At the HSE06 level, BiTeSe3 in P21/m shows a calculated bandgap energy of 0.00 eV.

According to HSE06, Y$_2$SiS in Cmcm, #63 has a calculated bandgap energy of 0.00 eV.

At the HSE06 level, HgIn2Se2 in R-3m shows a calculated bandgap energy of 1.04 eV.

According to r2SCAN, ZrTi2Te in I-4 has a calculated bandgap energy of 0.00 eV.

According to r2SCAN+rVV10, NaLiBi in Pmmn, #59 has a calculated bandgap energy of 0.00 eV.

At the HSE06 level, PbZr2O2 in I4/mmm shows a calculated bandgap energy of 0.00 eV.

At the revTPSS level, BaPtSi2 in Pmmn shows a calculated bandgap energy of 0.00 eV.

According to r2SCAN, TaGe in Cmcm has a calculated bandgap energy of 0.00 eV.

At the HSE06 level, YSb$_3$Se$_6$ in P2$_1$/m, #11 shows a calculated bandgap energy of 1.12 eV.

According to HSE06 with spin-orbit coupling, SrAl$_2$O$_4$ in C2, #5 has a calculated bandgap energy of 5.90 eV. Experimentally, SrAl2O4 (P21) has a band gap of 6.5 eV.

According to r2SCANh, In$_2$Ge$_2$O$_7$ in Fd$\bar{3}$m, #227 has a calculated bandgap energy of 3.03 eV. As measured, In2Ge2O7 (C2/m) has a band gap of 4.43 eV.

At the HSE06 level, Ag$_8$Mg$_3$Ga$_4$TaF$_{28}$ in P1, #1 shows a calculated bandgap energy of 1.75 eV.